Relaxed structures from a DFT study of Cr on B's site in BN (P63/mmc)

They can include metastable forms and reference structures, such as a clean host or a free molecule. Learned potentials proposed many of the starting structures, and made any amorphous part.

A periodic cell (B47CrN48, charge -3, net moment 4 μB), relaxed in DD-RSH-CAM with forces of up to 0.18 eV/Å left:
96
Lattice="3.7508 -6.4965 6.5286 -7.5016 0 6.5286 -5.001 -8.662 0" pbc="T T T"
N 0.013 -1.451 1.473
B -1.273 -0.674 1.46
B -3.7 -9.405 1.55
B -2.489 -7.253 1.637
B -1.268 -5.055 1.636
B -3.776 -5.023 1.643
N -3.747 -3.566 1.621
N -1.251 -3.607 1.62
B -2.502 -2.862 1.639
B -0.002 -2.871 1.57
N -2.514 -1.438 1.648
N -3.632 -8.028 1.675
N -2.504 -5.776 1.662
N -5.018 -5.629 1.66
Cr -5.377 -7.429 2.359
B -6.31 -7.978 4.311
N -4.981 -7.212 4.548
B -3.742 -7.938 4.726
B -4.993 -5.779 4.716
B -5.019 -10.106 4.839
N -6.255 -9.406 4.794
N -3.749 -9.382 4.818
N -7.52 -7.209 4.793
B -7.504 -5.792 4.832
N -6.245 -5.053 4.795
N -3.744 -5.053 4.833
N -4.999 -11.552 4.917
B -7.489 -10.103 4.859
B -2.501 -10.106 4.915
N -8.752 -9.38 4.874
N -1.243 -9.378 4.915
B -8.747 -7.922 4.881
B -1.234 -7.932 4.921
N -2.489 -7.214 4.852
B -2.488 -5.77 4.853
N -1.241 -5.053 4.914
B -6.248 -3.612 4.863
B -3.745 -3.609 4.873
B -1.244 -3.609 4.908
N -4.996 -2.886 4.884
N -2.499 -2.893 4.903
B -4.999 -1.431 4.928
B -3.748 -12.282 5.034
N -2.494 -11.542 5.017
N 0.011 -7.213 5.008
B 0.028 -5.758 5.024
B -1.242 -12.284 5.09
N 1.246 -5.038 5.151
B 2.497 -5.775 5.675
N -2.662 -14.522 7.287
B -3.73 -13.748 7.978
N -3.749 -12.251 7.993
N -6.246 -12.271 8.149
B -4.981 -11.555 8.089
B -2.491 -11.492 8.07
N -9.959 -10.155 8.08
N -7.48 -10.119 8.135
N -4.999 -10.1 8.124
N -2.522 -10.044 8.084
B -8.73 -9.401 8.111
B -6.24 -9.384 8.131
B -3.762 -9.356 8.118
B -1.255 -9.357 8.144
N -8.711 -7.957 8.117
B -7.492 -7.222 8.13
N -6.248 -3.616 8.137
B -4.986 -2.912 8.123
B -7.49 -11.561 8.15
N -6.244 -7.939 8.151
N -3.763 -7.918 8.162
N -1.265 -7.919 8.19
B -5.008 -7.21 8.166
B -2.508 -7.207 8.191
B -0.004 -7.21 8.182
N -7.502 -5.775 8.155
N -5.006 -5.773 8.166
N -2.505 -5.771 8.206
N -0.019 -5.774 8.177
B -6.258 -5.051 8.161
B -3.751 -5.062 8.187
B -1.243 -5.055 8.191
N -3.739 -3.628 8.16
N -4.997 -11.544 11.437
B -4.992 -10.104 11.449
N -3.742 -9.382 11.442
N -6.252 -13.703 11.495
B -6.249 -12.266 11.482
N -7.496 -11.539 11.491
B -7.491 -10.101 11.463
N -6.241 -9.379 11.458
B -7.513 -14.413 11.623
B -6.221 -7.928 11.562
B -3.755 -7.929 11.57
N -2.494 -7.209 11.553
N -4.99 -7.232 11.684
N -8.736 -13.698 11.755

A periodic cell (B47CrN48, charge -2, net moment 1 μB), relaxed in DD-RSH-CAM with forces of up to 0.31 eV/Å left:
96
Lattice="3.7508 -6.4965 6.5286 -7.5016 0 6.5286 -5.001 -8.662 0" pbc="T T T"
B -2.513 -2.885 1.549
N -2.525 -1.459 1.495
B -1.284 -0.713 1.518
B -1.271 -5.056 1.645
N -3.754 -3.584 1.569
N -1.256 -3.608 1.596
B -0.007 -2.876 1.602
N -0.004 -1.443 1.604
B -3.712 -9.396 1.66
B -2.48 -7.248 1.721
N -2.508 -5.775 1.732
B -3.777 -5.024 1.758
N -3.626 -8.022 1.862
N -5.02 -5.618 1.972
Cr -5.132 -7.328 2.797
B -6.246 -7.937 4.749
B -3.76 -7.942 4.843
B -3.748 -12.277 4.916
N -4.997 -11.565 4.934
N -2.5 -11.556 4.911
B -7.488 -10.106 4.918
B -5.003 -10.119 4.95
B -2.511 -10.108 4.916
N -8.749 -9.381 4.892
N -6.247 -9.407 4.941
N -3.752 -9.406 4.942
N -1.251 -9.384 4.88
B -8.75 -7.929 4.919
B -1.253 -7.935 4.873
N -7.522 -7.202 4.93
N -2.486 -7.213 4.881
N 0.006 -7.219 4.869
B -7.512 -5.771 4.945
B -5.001 -5.768 4.922
B -2.494 -5.776 4.897
B 0.005 -5.777 4.886
N -1.241 -5.055 4.897
N 1.254 -5.057 4.889
N -3.736 -5.041 4.92
B -6.253 -3.61 4.91
B -3.744 -3.611 4.903
B -1.247 -3.614 4.913
N -4.999 -2.884 4.895
N -2.494 -2.89 4.912
B -4.994 -1.441 4.891
N -4.982 -7.194 5.007
N -6.268 -5.038 4.951
N -2.596 -14.477 8.019
B -0.012 -7.216 8.044
N -0.045 -5.774 8.043
B -3.775 -13.733 8.067
N -6.257 -12.271 8.12
B -7.5 -11.552 8.117
B -4.995 -11.552 8.138
N -9.972 -10.142 8.086
N -7.492 -10.113 8.117
N -5.004 -10.102 8.131
N -2.523 -10.063 8.095
B -8.74 -9.39 8.106
B -6.247 -9.385 8.115
B -3.762 -9.364 8.097
B -1.259 -9.372 8.092
N -8.712 -7.949 8.11
N -6.24 -7.941 8.12
N -3.761 -7.924 8.108
N -1.263 -7.931 8.073
B -7.487 -7.221 8.114
B -5.005 -7.209 8.111
B -2.509 -7.215 8.092
N -7.51 -5.774 8.145
N -5.015 -5.768 8.132
N -2.519 -5.775 8.11
B -3.762 -5.058 8.12
B -1.271 -5.053 8.093
B -6.267 -5.049 8.134
N -6.255 -3.61 8.137
N -3.746 -3.622 8.118
B -4.994 -2.903 8.108
N -3.757 -12.264 8.168
B -2.495 -11.506 8.244
B -7.503 -14.434 11.434
N -8.751 -13.715 11.415
N -6.259 -13.708 11.444
B -8.755 -12.274 11.436
B -6.258 -12.267 11.447
N -7.507 -11.547 11.427
B -7.509 -10.103 11.417
B -5.005 -10.101 11.432
N -6.255 -9.38 11.406
N -3.755 -9.378 11.425
B -6.248 -7.938 11.404
B -3.748 -7.938 11.416
N -4.997 -7.217 11.404
N -2.498 -7.216 11.414
B -4.997 -5.774 11.432
N -5.013 -11.539 11.459

A periodic cell (B47CrN48, charge -2, net moment 5 μB), relaxed in DD-RSH-CAM with forces of up to 0.21 eV/Å left:
96
Lattice="3.7508 -6.4965 6.5286 -7.5016 0 6.5286 -5.001 -8.662 0" pbc="T T T"
B -1.283 -0.707 1.435
N -2.525 -1.46 1.503
N 0.001 -1.446 1.521
B -3.711 -9.384 1.588
B -1.269 -5.055 1.632
N -3.75 -3.582 1.56
N -1.254 -3.608 1.586
B -2.512 -2.882 1.55
B -0.008 -2.87 1.57
N -3.633 -8.016 1.73
B -2.49 -7.25 1.668
N -2.501 -5.773 1.685
B -3.784 -5.034 1.678
N -5.02 -5.632 1.803
Cr -5.24 -7.377 2.787
B -6.26 -7.945 4.78
B -3.748 -12.274 4.912
N -4.998 -11.555 4.926
N -2.5 -11.549 4.907
B -7.494 -10.107 4.943
B -2.503 -10.107 4.924
N -8.751 -9.381 4.918
N -1.25 -9.382 4.902
B -8.754 -7.93 4.947
B -1.242 -7.939 4.906
N -2.485 -7.214 4.949
N 0.006 -7.217 4.882
B -2.493 -5.771 4.931
B 0.006 -5.773 4.892
N -1.244 -5.052 4.907
N 1.253 -5.053 4.881
B -6.251 -3.61 4.919
B -3.747 -3.606 4.927
B -1.247 -3.61 4.918
N -4.999 -2.886 4.911
N -2.498 -2.891 4.93
B -4.996 -1.439 4.908
B -5.008 -10.111 4.955
N -6.252 -9.407 4.974
N -3.749 -9.386 4.958
B -3.734 -7.94 4.96
N -7.522 -7.206 4.97
N -4.977 -7.204 4.963
B -7.51 -5.777 4.958
B -4.994 -5.761 4.958
N -6.253 -5.049 4.962
N -3.74 -5.045 4.96
N -2.609 -14.486 7.828
B -3.768 -13.739 7.985
N -6.255 -12.271 8.131
N -3.76 -12.265 8.087
B -7.495 -11.551 8.141
B -4.989 -11.554 8.119
N -9.968 -10.147 8.089
N -7.489 -10.112 8.143
N -5.004 -10.101 8.139
N -2.527 -10.056 8.08
B -8.739 -9.389 8.121
B -6.245 -9.383 8.141
B -3.763 -9.361 8.112
B -1.257 -9.374 8.092
N -8.707 -7.947 8.126
N -3.761 -7.92 8.134
N -1.264 -7.931 8.098
B -7.486 -7.219 8.138
B -2.506 -7.214 8.127
B -0.011 -7.215 8.058
N -2.519 -5.774 8.143
N -0.049 -5.774 8.055
B -1.27 -5.052 8.116
N -6.252 -3.606 8.133
N -3.741 -3.623 8.143
B -4.988 -2.903 8.119
B -2.488 -11.511 8.151
N -6.237 -7.938 8.151
B -5.004 -7.207 8.15
N -7.502 -5.773 8.156
N -5.014 -5.767 8.153
B -3.76 -5.057 8.152
B -6.265 -5.042 8.15
N -8.752 -13.712 11.413
B -8.753 -12.274 11.446
N -7.504 -11.546 11.432
B -7.503 -10.105 11.429
B -5.001 -10.104 11.433
N -6.251 -9.381 11.411
N -3.75 -9.382 11.424
B -6.245 -7.938 11.411
B -3.746 -7.937 11.423
N -4.997 -7.219 11.402
N -2.497 -7.216 11.423
B -4.996 -5.773 11.447
B -7.506 -14.432 11.451
N -6.259 -13.71 11.457
B -6.256 -12.269 11.457
N -5.007 -11.543 11.46

A periodic cell (B47CrN48, charge -2, net moment 5 μB), relaxed in DD-RSH-CAM:
96
Lattice="3.7508 -6.4965 6.5286 -7.5016 0 6.5286 -5.001 -8.662 0" pbc="T T T"
B -1.28 -0.709 1.426
N -2.523 -1.456 1.524
N 0.004 -1.45 1.506
B -3.709 -9.387 1.585
B -1.265 -5.057 1.636
N -3.748 -3.576 1.574
N -1.251 -3.609 1.591
B -2.507 -2.88 1.566
B -0.004 -2.874 1.566
N -3.628 -8.019 1.737
B -2.487 -7.25 1.672
N -2.498 -5.773 1.692
B -3.777 -5.029 1.687
N -5.014 -5.627 1.802
Cr -5.252 -7.381 2.75
B -6.263 -7.947 4.761
B -3.747 -12.272 4.909
N -4.997 -11.553 4.921
N -2.498 -11.548 4.905
B -7.494 -10.106 4.941
B -5.008 -10.109 4.949
B -2.501 -10.106 4.92
N -8.751 -9.382 4.916
N -3.748 -9.386 4.948
N -1.248 -9.381 4.899
B -8.753 -7.93 4.946
B -3.734 -7.94 4.933
B -1.241 -7.938 4.902
N -4.977 -7.205 4.931
N -2.486 -7.215 4.938
N 0.008 -7.216 4.881
B -4.993 -5.761 4.937
B -2.493 -5.772 4.923
B 0.008 -5.771 4.888
N -1.243 -5.052 4.902
N 1.254 -5.051 4.881
N -3.74 -5.045 4.947
B -6.249 -3.61 4.915
B -3.746 -3.606 4.922
B -1.246 -3.609 4.913
N -4.998 -2.886 4.907
N -2.497 -2.891 4.926
B -4.996 -1.438 4.907
N -6.253 -9.405 4.968
N -7.521 -7.207 4.965
B -7.508 -5.778 4.952
N -6.252 -5.049 4.95
N -2.61 -14.489 7.773
B -3.763 -13.738 7.973
N -6.252 -12.272 8.132
N -3.758 -12.261 8.07
B -7.492 -11.554 8.139
B -4.988 -11.553 8.112
B -2.485 -11.512 8.147
N -9.965 -10.145 8.078
N -7.485 -10.114 8.138
N -4.998 -10.1 8.134
N -2.52 -10.056 8.077
B -8.734 -9.392 8.114
B -6.241 -9.386 8.136
B -3.756 -9.363 8.108
B -1.254 -9.368 8.101
N -8.706 -7.951 8.123
N -6.237 -7.941 8.147
N -3.759 -7.922 8.135
N -1.264 -7.926 8.114
B -7.485 -7.221 8.134
B -5.003 -7.21 8.147
B -2.507 -7.21 8.135
B -0.01 -7.214 8.079
N -0.04 -5.773 8.072
B -1.263 -5.053 8.127
B -6.259 -5.048 8.148
N -6.249 -3.612 8.129
N -3.74 -3.62 8.141
B -4.989 -2.902 8.112
N -7.498 -5.775 8.155
N -5.006 -5.77 8.152
N -2.515 -5.772 8.154
B -3.756 -5.054 8.154
N -8.75 -13.711 11.416
B -8.751 -12.273 11.444
N -7.503 -11.545 11.434
B -7.501 -10.104 11.428
B -5 -10.104 11.432
N -6.249 -9.381 11.411
N -3.748 -9.382 11.421
B -6.244 -7.938 11.409
B -3.746 -7.937 11.424
N -4.996 -7.218 11.403
N -2.498 -7.215 11.425
B -7.504 -14.431 11.451
N -6.257 -13.709 11.458
B -6.254 -12.269 11.457
N -5.005 -11.543 11.459
B -4.995 -5.771 11.453

A periodic cell (B47CrN48, charge -1, net moment 4 μB), relaxed in HSE06 with forces of up to 0.14 eV/Å left:
96
Lattice="3.7508 -6.4965 6.5286 -7.5016 0 6.5286 -5.001 -8.662 0" pbc="T T T"
B -1.292 -0.718 1.428
N -3.638 -7.987 1.488
N -2.535 -1.462 1.488
N -0.001 -1.432 1.509
B -2.471 -7.235 1.584
B -1.263 -5.05 1.641
N -3.758 -3.595 1.603
N -1.252 -3.603 1.601
B -2.513 -2.89 1.556
B -0.005 -2.868 1.577
N -2.499 -5.772 1.69
B -3.769 -5.04 1.772
N -5.007 -5.658 2.036
Cr -5.042 -7.441 2.703
B -3.748 -12.274 4.893
N -4.998 -11.545 4.892
N -2.501 -11.549 4.895
B -7.504 -10.104 4.88
B -5 -10.106 4.896
B -2.496 -10.108 4.896
N -8.752 -9.382 4.881
N -6.252 -9.382 4.883
N -3.748 -9.383 4.897
N -1.248 -9.381 4.889
B -8.76 -7.937 4.91
B -6.269 -7.931 4.878
B -3.734 -7.935 4.896
B -1.242 -7.937 4.898
N -7.516 -7.21 4.946
N -4.998 -7.207 4.918
N -2.488 -7.211 4.934
N 0.006 -7.216 4.879
B -7.51 -5.771 4.948
B -2.493 -5.769 4.931
B 0.004 -5.772 4.886
N 1.252 -5.053 4.879
N -1.246 -5.048 4.901
B -6.253 -3.606 4.92
B -3.749 -3.603 4.915
B -1.246 -3.606 4.893
N -5.001 -2.887 4.899
N -2.497 -2.885 4.891
B -5.002 -1.442 4.884
B -5 -5.749 4.951
N -6.256 -5.048 4.968
N -3.744 -5.046 4.961
N -2.612 -14.481 7.921
N -9.969 -10.129 8.044
B -11.212 -9.379 7.998
B -3.778 -13.732 8.067
B -7.496 -11.549 8.145
N -7.485 -10.108 8.135
N -2.515 -10.086 8.142
B -8.732 -9.386 8.092
B -6.241 -9.381 8.15
B -3.754 -9.374 8.139
B -1.26 -9.379 8.132
N -8.704 -7.944 8.108
N -6.237 -7.936 8.149
N -3.759 -7.93 8.139
N -1.269 -7.936 8.116
B -7.482 -7.212 8.142
B -2.51 -7.213 8.139
B -0.021 -7.218 8.07
N -0.046 -5.777 8.092
B -1.269 -5.05 8.141
N -6.252 -3.601 8.133
N -3.746 -3.613 8.146
B -4.992 -2.892 8.108
N -6.255 -12.268 8.151
N -3.756 -12.267 8.191
B -4.992 -11.553 8.166
N -4.999 -10.103 8.16
B -5 -7.206 8.154
N -7.5 -5.767 8.157
N -5.008 -5.764 8.156
N -2.516 -5.773 8.156
B -3.756 -5.051 8.159
B -6.259 -5.041 8.153
B -2.491 -11.535 8.29
B -7.506 -14.437 11.435
N -8.75 -13.714 11.408
N -6.256 -13.713 11.43
B -8.753 -12.275 11.429
B -6.254 -12.272 11.44
N -7.503 -11.551 11.428
N -5.005 -11.546 11.449
B -7.503 -10.109 11.421
B -5.004 -10.104 11.428
N -6.254 -9.384 11.408
N -3.752 -9.385 11.421
B -6.247 -7.94 11.406
B -3.751 -7.94 11.412
N -4.999 -7.219 11.4
N -2.5 -7.221 11.409
B -4.996 -5.773 11.43
